{"formula": "orthorhombic Mo2Se3Te", "sg": "Pmn21", "xc": "HSE06", "calculated minimum vertical band gap [eV]": 1.268, "measured": "Mo2Se3Te (alloy, P63/mmc): optical gap 1.42 eV (1 layer, photoluminescence peak)"}
{"formula": "monoclinic MoS3", "sg": "P21/m", "xc": "rVV10", "calculated minimum vertical band gap [eV]": 0.550}
{"formula": "HgAsNI2", "sg": "Amm2", "case": "at 3 GPa", "xc": "r2SCAN", "calculated minimum vertical band gap [eV]": 1.322}
{"formula": "rhombohedral SrCa2P2O8", "sg": "R-3m", "xc": "HSE06", "calculated minimum vertical band gap [eV]": 7.487}
{"formula": "monoclinic MgH4O2Cl2", "sg": "C2/m", "case": "shear strain of +1.12% between the [001] and [010] directions", "xc": "HSE06", "calculated minimum vertical band gap [eV]": 6.908}
{"formula": "rhombohedral Al2HgBa2O6", "sg": "R-3m", "xc": "PBEsol", "calculated minimum vertical band gap [eV]": 0.937}
{"formula": "alpha-Li3Sb", "xc": "GW (G0W0 from PBE)", "calculated minimum vertical band gap [eV]": 2.646, "measured": "Li3Sb (Fm-3m): smallest direct gap 3.1 eV (film, optical)"}
{"formula": "monoclinic AlLuLa2O6", "sg": "Cm", "xc": "HSE06@PBE", "calculated minimum vertical band gap [eV]": 5.008}
{"formula": "orthorhombic GeSiO4", "sg": "Cmmm", "case": "(100) biaxial strain, ε = -2%", "xc": "PBE", "calculated minimum vertical band gap [eV]": 3.399}
{"formula": "Mg2AsCl", "sg": "R3m", "case": "+2.25% uniaxial strain along [0001]", "xc": "HSEsol", "calculated minimum vertical band gap [eV]": 0.538}
{"formula": "rock-salt ZnO", "sg": "Fm-3m", "xc": "WC", "calculated minimum vertical band gap [eV]": 2.244, "measured": "ZnO (P63mc): band gap 3.2 eV (300 K)"}
{"formula": "wurtzite CuCl", "sg": "P63mc", "case": "-3% uniaxial strain along [11-20]", "xc": "PBE", "calculated minimum vertical band gap [eV]": 0.582, "measured": "unstrained CuCl (F-43m): band gap 3.4 eV (0 K)"}
{"formula": "Na3PaF8", "sg": "I4/mmm", "case": "+1.2% uniaxial strain along [001]", "xc": "r2SCANh", "calculated minimum vertical band gap [eV]": 6.075}
{"formula": "tetragonal InLiO2", "sg": "P4/nmm", "case": "ε_biax = +1.5% in the (001) plane, all other strains zero", "xc": "LDA", "calculated minimum vertical band gap [eV]": 1.204}
{"formula": "monoclinic ZrHf2GeSi2N8", "sg": "C2", "case": "ε = +2% along [010], all other strain components zero", "xc": "PBEsol", "calculated minimum vertical band gap [eV]": 1.815}
{"formula": "ZrSnO4", "sg": "C2", "case": "+1% biaxial strain in the (001) plane", "xc": "HSE06@PBE", "calculated minimum vertical band gap [eV]": 4.316}